Simulation summary

At the PBE+D3(BJ) level, chalcopyrite zinc germanium arsenide shows a mean atomic volume of 22.8 Å3/atom. When it is measured, the volume is 22.40 Å³/atom (diffraction).
According to DFT-PBE, trigonal ordered Sn0.2Si0.8C [P3m1] (uniaxial strain ∥ [1-100]: -1%) has a mean atomic volume of 11.6 Å3/atom.
At the PET-OMAD-S (machine-learned potential) level, orthorhombic AlGaIn2SbAs3 [Pmm2] (uniaxial strain ∥ [010]: +2%) shows a mean atomic volume of 27.1 Å3/atom.
At the DFT-PBE level, VMoS5 [I4mm] (at 8 GPa) shows a mean atomic volume of 25.7 Å3/atom.
According to vdW-DF-C09, orthorhombic Ge2N2O [Cmc2_1] (uniaxial strain ∥ [001]: -0.5%) has a mean atomic volume of 13.5 Å3/atom. Experiment gives unstrained Ge2N2O (Cmc21) a volume of 13.68 Å³/atom (diffraction).
According to DFT-r2SCAN, orthorhombic ordered Mg0.5Zn0.5Se [Pmc2_1] has a mean atomic volume of 24.5 Å3/atom.
According to SevenNet-0 (machine-learned potential), Mg6Sb3As [R-3m] (at 2 GPa) has a mean atomic volume of 26.5 Å3/atom.
At the DFT-r2SCAN level, CdAlInTe4 [I-4] shows a mean atomic volume of 34.4 Å3/atom.
At the DFT (LDA) level, zinc-blende CdTe [F-43m] shows a mean atomic volume of 33.1 Å3/atom. As measured, it has a volume of 34.01 Å³/atom (diffraction).
At the DFT-PBE level, tetragonal Ni2BaAs2 [I4/mmm] shows a mean atomic volume of 20.5 Å3/atom.
At the DFT-PBEsol level, tetragonal gallium antimonide [P4/mmm] shows a mean atomic volume of 24.7 Å3/atom.
At the DFT (LDA) level, orthorhombic lead platinum oxide PbPt2O3 [Cmmm] shows a mean atomic volume of 14.5 Å3/atom.
According to DFT-PBE, trigonal hafnium molybdenum nitride Hf2MoN3 [P-3m1] (+1.2% (0001) biaxial strain) has a mean atomic volume of 11.3 Å3/atom.
At the DFT-PBEsol level, tetragonal SrSnO3 [I4/mcm] shows a mean atomic volume of 13.3 Å3/atom. As measured, SrSnO3 (Pnma) has a volume of 13.13 Å³/atom (diffraction).
According to DFT-PBE, tetragonal ordered Si0.5Ge0.25Sn0.25 [P-4m2] has a mean atomic volume of 24.8 Å3/atom.
According to rigid-ion Morse (force field), orthorhombic ordered Zr0.5Ti0.5O2 [P2_12_12] (-1.5% (010) biaxial strain) has a mean atomic volume of 11.3 Å3/atom.
At the DFT-PBE level, 2H-copper gallium oxide [P6_3/mmc] shows a mean atomic volume of 11.4 Å3/atom. Experimentally, CuGaO2 (R-3m) has a volume of 11.32 Å³/atom (diffraction).
At the DFT (LDA) level, trigonal lanthanum yttrium scandium oxide LaYSc2O6 [P-3m1] shows a mean atomic volume of 13.6 Å3/atom.
At the SevenNet-0+D3(BJ) (machine-learned potential) level, cubic perovskite sodium tantalum oxide (uniaxial strain ∥ [001]: +3%) shows a mean atomic volume of 12.7 Å3/atom. In experiments on unstrained NaTaO3 (Pm-3m), the volume is 12.15 Å³/atom (diffraction).
At the SCAN level, cubic perovskite HgCsF3 shows a mean atomic volume of 19.2 Å3/atom. Measurements on it find a volume of 19.09 Å³/atom (diffraction).
At the DFT-r2SCAN level, B2 ruthenium aluminide [Pm-3m] shows a mean atomic volume of 13.3 Å3/atom. In experiments on it, the volume is 13.39 Å³/atom (diffraction).
At the rev-vdW-DF2 level, trigonal ordered HfS0.25Se1.75 [P3m1] (+2% (0001) biaxial strain) shows a mean atomic volume of 25.5 Å3/atom.
According to PET-MAD-S 1.6 (machine-learned potential), monoclinic GeSi2O6 [C2] (-2% (001) biaxial strain) has a mean atomic volume of 12.6 Å3/atom.
According to DFT-PBEsol, monoclinic tungsten titanium niobium oxide WTiNb2O8 [Pm] (uniaxial strain ∥ [001]: +1%) has a mean atomic volume of 11.2 Å3/atom.